First-principles data

Q: What does r2SCAN meta-GGA give for a substitutional Li impurity at the Cu site (next to 2 Al, 6 Cu, 2 Nb and 2 Ta) in tetragonal TaNbCu3Al3 (P4mm) (site fraction 1/12)?
A: The substitution energy is 0.6 eV.

Task: estimate the DFT (PBEsol) result for tetragonal Y3Ag2Al (P4/mmm).
Answer: density of states N(E) averaged over approximately EF ± 0.2 eV 0.663 states/eV per atom

Task: estimate the optB86b-vdW result for orthorhombic Rb2PtC4N4 (Imma).
Answer: computed largest gap near EF 2.227 eV and computed electronic gap between occupied and empty levels 2.227 eV

Task: estimate the HSE12s result for a (100)-oriented surface of monoclinic Co3PtNi2 (C2/m) (11.4 Å slab).
Answer: work function 3.9 eV

Q: What does rev-vdW-DF2 give for Mg4TeSeCl4 (C2/m)?
A: The G_VRH is 16.69 GPa, the Young's modulus (Voigt–Reuss–Hill average) is 41.83 GPa, the ω_max(Γ) of the simulation cell is 347.2 cm-1, the excess enthalpy over a mechanical mixture of P-3m1 Mg2TeCl2 and P-3m1 Mg2SeCl2 is 13.11 meV atom⁻¹ and the Poisson's ratio (Voigt–Reuss–Hill average) is 0.253.

Task: estimate the r²SCAN+D3(BJ) result for a neutral vanadium vacancy defect (site 2 of 2) in hexagonal V2W (P63/mmc) (36 atoms/cell).
Answer: density of states N(E) averaged over approximately EF ± 0.4 eV 0.762 states/eV per atom

Q: What does HSE12s give for B substituting for P (next to 4 Sc, 4 Ti and 1 Zr) in ScZrTi2P2 (I4mm) (1 in 10)?
A: The density of states N(E) averaged over approximately EF ± 0.4 eV is 0.630 states/eV per atom.

Task: estimate the DFT (PBEsol) result for trigonal HfNb3Mo2N6 (P3m1).
Answer: density of states N(E) averaged over approximately EF ± 0.4 eV 0.404 states/eV per atom

Q: What does HSE12 give for a (110)-oriented surface of cubic YScAgCu (F-43m) (9.7 Å slab) (remark: doubtful: it includes the strain energy of another functional's geometry)?
A: The surface formation energy is 1.1 J/m^2.

Task: estimate the rev-vdW-DF2 result for the (110) surface of HfTiAg2 (P4mm) (7.1 Å film).
Answer: work function 4.4 eV

Task: estimate the MACE-MPA-0 (machine-learned potential) result for trigonal Ti3MoAl2 (P-3m1).
Answer: atomic volume 16 Å³ per atom

Q: What does r²SCAN+rVV10 give for a (010)-oriented surface of orthorhombic copper cadmium germanium selenide (13.7 Å slab)?
A: The ionization energy is 5.1 eV.

Q: What does HSE06 hybrid DFT give for L12 FePd3 (Pm-3m)?
A: The density of states N(E) averaged over approximately EF ± 0.4 eV is 0.359 states/eV per atom, the spin polarisation of the electronic states near the Fermi level is -36.08 % and the largest atomic spin magnetic moment is 3.819 μB.
In experiments on FePd3 (Pm-3m), the ordered moment is 3.1 μB (Cu3Au type, for Fe, atomically ordered, neutron diffraction).

Task: estimate the DFT (PBEsol) result for a (110)-oriented surface of tetragonal Sc3Rh2Ag (P4/mmm) (4.5 Å slab).
Answer: work function 3.6 eV

Q: What does RS-DDH give for orthorhombic CdZnSSe (Pmm2)?
A: The computed largest gap near EF is 2.179 eV and the computed electronic gap between occupied and empty levels is 2.179 eV.
Experimentally, Cd0.5Zn0.5S0.5Se0.5 (wurtzite, P63mc) has a band gap of 2.43 eV (film, 300 K, optical transmission).

Task: estimate the DFT (PBEsol) result for a neutral Hf antisite on the Mn site in tetragonal Hf4Mn (I4/m) (Hf-rich case, periodic cell with 25 atoms).
Answer: E_f 1.4 eV